Calculated properties

DFT (PBEsol) run on In4PAsSb2 (Amm2) finished: cell volume per atom = 30.5 Å3/atom
PET-MAD-S 1.6 (machine-learned potential) run on zinc-blende ZnS (F-43m) finished: cell volume per atom = 19.6 Å3/atom; vs measured: volume 19.78 Å³/atom (diffraction)
PET-MAD-S 1.6+D3(BJ) (machine-learned potential) run on HfSSe (P3m1) finished: cell volume per atom = 23.6 Å3/atom
GAM run on barium yttrium zirconium oxide Ba₂YZrO₆ (C2/m), -1.2% biaxial strain in the (001) plane finished: cell volume per atom = 16.2 Å3/atom